Simulation summary

compound & symmetry & system & theory & remark & result & measured \\
\hline
TaZr & Cmmm & - & MACE-MPA-0 (machine-learned potential) & doubtful: it relaxed to a cell whose proportions differ from the given one's by over 8% & volume 20.3 Å³ per atom & - \\
Na2CoNiO3 & C2/c & - & PBE+U & - & volume 12.6 Å³ per atom & - \\
Ge$_3$PdPt$_5$ & Amm2 & +1.8% [100]/[001] shear strain & DFT-PBEsol & - & calculated energy gap 0.00 eV & - \\
SSe$_2$Sn$_2$Te & - & two-dimensional crystal, in-plane strain: +1.5%, biaxial & PW91 & - & calculated energy gap 0.00 eV & - \\
GePt$_2$ & Pnma & fixed Co$_2$Ge cell & DFT-PBEsol & - & average nearest-neighbor distance 2.326 Å; mean bond length between the Pt site and its 13 nearest neighbours 2.559 Å & - \\
PbS$_2$Ta & P6$_3$/mmc & - & DFT-r2SCAN & - & formation energy per atom -1.01 eV/atom & - \\
tetragonal MgO$_6$Sr$_2$W & - & under biaxial strain of -1.2% in the (001) plane & DFT-PBE & without LO-TO splitting & highest optical phonon frequency at Γ 822 cm^-1 & unstrained MgO6Sr2W (I4/m): highest zone-centre phonon = 857 cm⁻¹ (powder, Raman) \\
ClMg$_2$P & R3m & under biaxial strain of -2.4% in the (0001) plane & DFT-PBE & - & out-of-plane strain ε$_⊥$ for the (0001) orientation 2.676 % & - \\
HfO$_6$Si$_2$ & C222 & - & SevenNet-0 (machine-learned potential) & - & volume 17.3 Å³ per atom & - \\
Co$_3$PdSi$_4$ & R3 & - & DFT (LDA) & doubtful: it includes the strain energy of another functional's geometry & formation energy per atom -0.61 eV/atom & - \\
GeO$_8$Si$_3$ & P3 & pressurized to 1.5 GPa & DFT-r2SCAN & - & a-axis length 4.972 Å; cell parameter along the c axis 8.712 Å; ρ$_{calc}$ 2.536 g/cm^3; average nearest-neighbor distance 1.615 Å & - \\
AlO$_6$Sc$_2$Y & P$\bar{6}$m2 & - & TPSS & - & electron effective mass 0.63 m_0 & - \\
AuI$_4$In & C2/m & pressurized to 1 GPa & HSE06@PBE & doubtful: the step to a band edge, which was taken from another method's bands, may not hold here & calculated energy gap 0.75 eV & - \\
LaB6 & Pm-3m & +0.75% uniaxial strain along [001] & PBEsol+D3(BJ) & - & D(E) averaged from about 0.2 eV below to about 0.2 eV above E$_F$ 0.125 states/eV per atom; strain energy E$_s$ 0.834 meV/atom; axial stress under uniaxial loading (tensile positive) 3.720 GPa & - \\
O$_4$Sn$_3$Zn & P4mm & - & LAK & doubtful: it includes the strain energy of another functional's geometry & formation energy per atom -1.43 eV/atom & - \\
Cd$_6$Mg$_2$S$_3$Se$_5$ & Cm & under biaxial strain of +2% in the (001) plane & DFT-r2SCAN & - & largest S–ligand distance in the first coordination shell 2.595 Å; out-of-plane strain ε$_⊥$ for the (001) orientation -2.339 % & - \\